DFT results

Os₂SrO₇ in Cmcm, orthorhombic by r²SCAN → net magnetization 0.00 μB per atom
ScCoGe in Pnma by r²SCAN → cell volume per atom 15.4 Å^3/atom
Co₂KO₄ in I-4, tetragonal by r2SCAN+U → cell volume per atom 17.0 Å^3/atom
Pd₂NaH₂ in P-3m1, trigonal by GGA-PBEsol → density ρ 7.26 g cm⁻³, total DOS at the Fermi energy 0.21 per eV per atom
lithium ferrite in P6₃mc, hexagonal by r2SCAN+U → cell volume per atom 10.3 Å^3/atom [experimental value: LiFe5O8 (P4332): volume = 10.28 Å³/atom (diffraction)]
cobalt tellurite in Pnma, orthorhombic by r2SCAN+U → E_f -1.21 eV/atom
Sn₂Ni₂La in P2₁/m, monoclinic by r²SCAN → net magnetization 0.00 μB per atom
InNa₅S₄ in P2₁, monoclinic by HSE → calculated bandgap 3.01 eV
ZrCaTeO₆ in Pna2₁, orthorhombic by r²SCAN → density ρ 5.13 g cm⁻³, decomposition energy (negative if stable) -6 meV per atom, cohesive energy per atom 5.57 eV/atom
Ca₂SrN₂ in C2/c, monoclinic by r²SCAN → net magnetization 0.00 μB per atom
AlScBa₂Te₃Se₂ in Cmc2₁, orthorhombic by r2SCAN+rVV10 → E_f -1.68 eV/atom
Sb in Cmce by r2SCAN+rVV10 → net magnetization 0.00 μB per atom
MnTl₃O₄ in P6₃, hexagonal by r2SCAN+U → calculated bandgap 1.69 eV
Zn₄Cu₃Ru₂Sc in P4/mmm, tetragonal by r²SCAN → maximum magnetic moment on an individual atom 0.20 μB, saturation magnetization 0.03 T, abs(P(EF)) 14 %, ferromagnetic stabilization energy relative to the lowest competing magnetic order 2 meV per magnetic atom
LuRe2OsSi2 in Amm2 by GGA-PBEsol → E_f -0.53 eV/atom
V₂PbO₅ in Pmmn, orthorhombic by r2SCAN+rVV10 → maximum magnetic moment on an individual atom 0.70 μB, saturation magnetization 0.00 T, ferromagnetic stabilization energy relative to the lowest competing magnetic order -11 meV per magnetic atom
Cs2CaHgBr6 in Fm-3m by HSE → calculated bandgap 2.98 eV
CdRaNa₂As₂ in Pmc2₁, orthorhombic by r2SCAN+rVV10 → cell volume per atom 28.2 Å^3/atom
manganese antimonate in P-31m, trigonal by GGA-PBE → E_f -1.33 eV/atom
ScAuF₆ in P-1, triclinic by r2SCAN+rVV10 → density ρ 4.01 g cm⁻³, cohesive energy per atom 4.33 eV/atom
Ni₆Lu₁₃ in Im-3, cubic by r²SCAN → net magnetization 0.10 μB per atom
ordered LiGe₀.₅Si₀.₅ in P4/mmm, tetragonal by r²SCAN → cell volume per atom 14.6 Å^3/atom
IrScLi₃O₆ in C2, monoclinic by r²SCAN → net magnetization 0.00 μB per atom
lithium metaplumbate in C2/c, monoclinic by GGA-PBE → net magnetization 0.00 μB per atom
V₂CrGaO₆ in R3, rhombohedral by r2SCAN+U → maximum magnetic moment on an individual atom 2.43 μB, saturation magnetization 0.00 T, ferromagnetic stabilization energy relative to the lowest competing magnetic order -21 meV per magnetic atom
EuSiF6 in R-3 by r²SCAN → bulk modulus 17 GPa
PbCl2 in Fm-3m by r2SCAN+rVV10 → net magnetization 0.00 μB per atom
TcKO₂F in I4₁/amd, tetragonal by r2SCAN+rVV10 → net magnetization 0.00 μB per atom
ScAgTe₂ in P-3m1, trigonal by HSE → calculated lowest direct bandgap 1.66 eV
ordered Cs₁.₅Na₀.₅Cl in P-3m1, trigonal by r2SCAN+rVV10 → net magnetization 0.00 μB per atom
Mn₇Co₃O₁₆ in Pm, monoclinic by r2SCAN+U (remark: the magnetic order is undecided) → maximum magnetic moment on an individual atom 4.05 μB, ferromagnetic stabilization energy relative to the lowest competing magnetic order -34 meV per magnetic atom
trichloroisocyanuric acid in R32, rhombohedral by r2SCAN+D4 → E_f -0.30 eV/atom